formula; symmetry; case; theory; remark; result; observed
zirconium oxide (Zr3O); P6322, #182; -; r²SCAN; -; average volume per atom 18.0 Å³ per atom; Zr3O (R-3c): volume 17.83 Å³/atom (diffraction)
KSbTe2; R3m; -; r²SCAN; -; "elastic tensor component C13 17.53 GPa; elastic tensor component C33 49.14 GPa; elastic tensor component C44 16.09 GPa; Poisson's ratio (Hill) 0.265; longitudinal wave speed cL in a polycrystal 3.228 km/s; transverse elastic wave velocity in the polycrystal 1.826 km/s"; -
TiTaIrNi5; Pmm2; -0.5% biaxial strain in the (010) plane; HSE06; doubtful; mean density of states in a window of roughly ±0.2 eV centred on EF 0.223 states/eV per atom; -
MgSiO3 post-perovskite; Cmcm; +1.2% uniaxial strain along [100]; r²SCAN+D3(BJ); -; calculated band gap 5.98 eV; unstrained MgSiO3 (enstatite, Pbca): band gap 8.8 eV (300 K, normal-incidence specular reflectance)